Computed values

BEEF-vdW predicts that monoclinic Cs$_2$K$_3$NaH$_4$F$_2$ (space group C2, #5) has a calculated band gap of 3.0 eV. HSE06 hybrid DFT gives tetragonal intermetallic Ca$_4$AuCu (space group I422, #97) ((001) in-plane biaxial strain of -1%) a calculated band gap of 0.0 eV. HSE12 gives tetragonal intermetallic Zr$_8$LiPdAg$_2$ (space group I4/mmm, #139) a calculated band gap of 0.0 eV. PBEsol+DMFT predicts that tetragonal KRbRuS$_2$Cl$_4$ (space group I$\bar{4}$m2, #119) has a calculated band gap of 0.8 eV. LAK gives Nb3Sn (space group Pm-3n) (on the lattice of Mo3Sn) a calculated band gap of 0.0 eV. In experiments on unstrained Nb3Sn (A15, Pm-3n), the band gap is 0 eV (a metal, no gap). HSE06 hybrid DFT predicts that Nb6IrRh (space group Pm-3) has a calculated band gap of 0.0 eV. HSE06 hybrid DFT gives orthorhombic Cs$_2$TeS$_2$ (space group Cmc2$_1$, #36) a calculated band gap of 2.2 eV. DFT (PBEsol) gives BeAg2SnTeSe3 (space group P1) a calculated band gap of 0.3 eV. optPBE-vdW gives rhombohedral MgP$_3$ (magnesium phosphide) (space group R$\bar{3}$m, #166) (at the lattice parameters of AlP$_3$) a calculated band gap of 0.0 eV. DFT (PBEsol) predicts that HfTi2SiO8 (space group Cmm2) (at 3 GPa) has a calculated band gap of 1.7 eV. r2SCAN meta-GGA gives rhombohedral Pb$_2$Cd$_2$S$_3$Se (space group R$\bar{3}$m, #166) (+1.2% shear deformation between [1$\bar{1}$00] and [0001]) a calculated band gap of 0.9 eV. r2SCAN meta-GGA predicts that rhombohedral intermetallic FeCo$_3$ (space group R$\bar{3}$m, #166) has a calculated band gap of 0.0 eV. r2SCAN0 gives CsNO3 (space group Pmmn) a calculated band gap of 6.3 eV. DD-PBE0 predicts that wurtzite BeO has a calculated band gap of 11.0 eV. In experiments on it, the band gap is 10.6 eV (wurtzite). r2SCAN+SOC gives trigonal In$_4$Al$_2$PSb$_5$ (space group P3m1, #156) (at the lattice parameters of Ga$_4$Al$_2$PSb$_5$) a calculated band gap of 0.0 eV. evGW0@r2SCAN predicts that Ba5SrB2P2O6 (space group P-6m2) has a calculated band gap of 3.3 eV. optB88-vdW gives rhombohedral Tl$_3$PS$_3$ (space group R3m, #160) a calculated band gap of 0.7 eV. TM predicts that monoclinic Ti$_4$MoWC$_4$ (titanium molybdenum tungsten carbide) (space group Pm, #6) has a calculated band gap of 0.0 eV. HSE06+D3(BJ) predicts that trigonal Hf$_2$SSe$_2$Te (space group P3m1, #156) (-0.75% [11$\bar{2}$0] uniaxial strain) has a calculated band gap of 0.0 eV. r2SCAN+D3(BJ) gives monoclinic SrV$_2$O$_6$ (strontium vanadium oxide) (space group C2/m, #12) (at p = 6 GPa) a calculated band gap of 2.6 eV. GAM gives monoclinic PbSnSSe (space group P2/m, #10) (-1.5% [100] uniaxial strain) a calculated band gap of 0.2 eV. r2SCAN+SOC predicts that InGaAl4P2Sb4 (space group Cm, no. 8) has a calculated band gap of 0.9 eV. optB86b-vdW gives orthorhombic SrZn$_2$O$_3$ (strontium zinc oxide) (space group Immm, #71) ((001) in-plane biaxial strain of -4.5%) a calculated band gap of 1.2 eV. evGW0@r2SCAN gives trigonal GaAl$_2$Sb$_3$ (gallium aluminum antimonide) (space group P3m1, #156) a calculated band gap of 1.4 eV.